Simulation summary

According to DFT-PBE, the scandium nickel germanide Sc2NiGe (space group Amm2, No. 38) has a V/N of 18.0 Å³/atom. When LiBO2 (P21/c) is measured, the optical gap is 7.56 eV (vacuum-UV transmission cutoff). At the hybrid DFT (HSE06) level, LiBO2 (space group Pna21) shows a calculated minimum direct band gap of 10.40 eV. At the r²SCAN+rVV10 level, gadolinium dichloride (space group P-3m1, No. 164) shows a crystal density of 4.86 g cm⁻³, a decomposition energy ΔEd (compound minus competing phases) of -15 meV atom⁻¹ and a cohesive energy (E_coh) of 4.73 eV per atom. When NaAuGe (Imm2) is measured, the volume is 20.09 Å³/atom (diffraction). According to DFT (r2SCAN), the sodium gold germanide NaAuGe (space group Pnma, No. 62) has a V/N of 20.2 Å³/atom.